{"compound": "LiCu3ZrSe4", "space_group": "P-43m", "method": "DFT-HSE06", "calculated E_g [eV]": 2.65}
{"compound": "PbWO4", "space_group": "I4_1/amd", "expt.": "PbWO4 (tetragonal, I41/a): density = 8.23 g/cm³", "method": "DFT-r2SCAN", "crystallographic density D_x [g cm⁻³]": 7.24, "energy above the convex hull of competing phases [meV per atom]": 53, "cohesive energy (E_coh) [eV per atom]": 5.70}
{"compound": "Nb3MoBe2B2", "space_group": "Pmm2", "method": "DFT-r2SCAN", "net magnetization [μB/atom]": 0.00}
{"compound": "NaBrF2", "space_group": "R-3m", "method": "r2SCAN+rVV10", "net magnetization [μB/atom]": 0.00}
{"compound": "LiMnP", "space_group": "Pnma", "method": "r2SCAN+rVV10", "calculated direct gap E_g^dir [eV]": 0.83}
{"compound": "SbSeI", "space_group": "F-43m", "expt.": "SbSeI (Pnma): volume = 31.15 Å³/atom (diffraction)", "method": "DFT-r2SCAN", "volume per atom [Å3/atom]": 37.1}
{"compound": "K4BeAs2", "space_group": "R-3m", "method": "DFT-HSE06", "calculated direct gap E_g^dir [eV]": 1.55, "crystallographic density D_x [g cm⁻³]": 2.17, "energy above the convex hull of competing phases [meV per atom]": -62}
{"compound": "Rb3CrS4", "space_group": "Ccc2", "method": "DFT-r2SCAN", "volume per atom [Å3/atom]": 31.3}
{"compound": "LiYTe2", "space_group": "P-3m1", "method": "DFT-HSE06", "calculated E_g [eV]": 1.58}
{"compound": "rutile-type YbBr2", "method": "DFT-r2SCAN", "enthalpy of formation [eV per atom]": -2.18}
{"compound": "Na4ICl3", "space_group": "Cmcm", "method": "DFT-PBE", "enthalpy of formation [eV per atom]": -1.65}
{"compound": "VWO4", "space_group": "I4_1md", "method": "DFT-r2SCAN", "crystallographic density D_x [g cm⁻³]": 7.61, "energy above the convex hull of competing phases [meV per atom]": 24, "cohesive energy (E_coh) [eV per atom]": 6.42, "Fermi-level density of states [per eV per atom]": 0.15}
{"compound": "UOS", "space_group": "P4/nmm", "method": "DFT-r2SCAN", "enthalpy of formation [eV per atom]": -2.83}
{"compound": "Pb(OH)2", "space_group": "Fdd2", "method": "DFT-HSE06", "calculated E_g [eV]": 4.67}
{"compound": "Cs2AgCeBr6", "space_group": "Fm-3m", "method": "DFT-r2SCAN", "crystallographic density D_x [g cm⁻³]": 4.38, "energy above the convex hull of competing phases [meV per atom]": 4, "cohesive energy (E_coh) [eV per atom]": 3.45}
{"compound": "MnWO4", "space_group": "P2/c", "expt.": "density = 7 g/cm³ (huebnerite)", "method": "r2SCAN+rVV10", "crystallographic density D_x [g cm⁻³]": 7.44, "energy above the convex hull of competing phases [meV per atom]": -101, "cohesive energy (E_coh) [eV per atom]": 6.22}
{"compound": "NaSbBr6", "space_group": "R3", "method": "r2SCAN+rVV10", "net magnetization [μB/atom]": 0.00}
{"compound": "HoCd", "space_group": "Pm-3m", "method": "DFT-r2SCAN", "crystallographic density D_x [g cm⁻³]": 9.06, "Fermi-level density of states [per eV per atom]": 0.81}
{"compound": "Mn2VS3", "space_group": "P6_3/mcm", "method": "r2SCAN+rVV10", "maximum altermagnetic spin splitting [eV]": 0.61, "average altermagnetic spin splitting [eV]": 0.048, "energy of the lowest non-altermagnetic order relative to the lowest altermagnetic order [meV per magnetic atom]": 24.4}
{"compound": "NaSnAs", "space_group": "P63mc", "method": "HSEsol", "volume per atom [Å3/atom]": 26.7}
{"compound": "ZrO2", "space_group": "Pca21", "expt.": "volume = 11.28 Å³/atom (diffraction)", "method": "DFT-r2SCAN", "volume per atom [Å3/atom]": 11.4}
{"compound": "LiCu2F6", "space_group": "P42/mnm", "method": "DFT-r2SCAN", "volume per atom [Å3/atom]": 10.5}
{"compound": "MnRe2O8", "space_group": "C2/m", "method": "r2SCAN+U+rVV10", "largest atom-resolved magnetic moment [μ_B]": 4.20, "saturation magnetization [T]": 0.00, "energetic preference for ferromagnetism over the lowest-lying alternative ordering [meV per magnetic atom]": -4}
{"compound": "U10Si9", "space_group": "C2/m", "method": "DFT-r2SCAN", "volume per atom [Å3/atom]": 18.3}
{"compound": "LaRu2Al2B", "space_group": "P4/mmm", "method": "DFT-PBE", "bulk elastic modulus [GPa]": 134}
{"compound": "Na3SbO4", "space_group": "P2/c", "system": "NM calculation", "method": "DFT-PBE", "crystallographic density D_x [g cm⁻³]": 4.14, "cohesive energy (E_coh) [eV per atom]": 3.93}
{"compound": "La5Pt2Bi", "space_group": "I4/mcm", "method": "DFT-PBE", "volume per atom [Å3/atom]": 30.6}
{"compound": "SrAlSbTe4", "space_group": "Pmma", "method": "DFT-r2SCAN", "volume per atom [Å3/atom]": 36.6}
{"compound": "NaNO3", "space_group": "C2/c", "expt.": "NaNO3 (R-3c): volume = 12.50 Å³/atom (diffraction)", "method": "DFT-r2SCAN", "volume per atom [Å3/atom]": 12.7}
{"compound": "Hg2TiI6", "space_group": "R-3", "method": "vdW-DF3-opt2", "volume per atom [Å3/atom]": 35.4}
{"compound": "FeCr2Br6", "space_group": "Cc", "method": "r2SCAN+U+rVV10", "calculated E_g [eV]": 1.13}
{"compound": "KPrS2", "space_group": "R-3m", "method": "DFT-r2SCAN", "crystallographic density D_x [g cm⁻³]": 3.57, "energy above the convex hull of competing phases [meV per atom]": -166}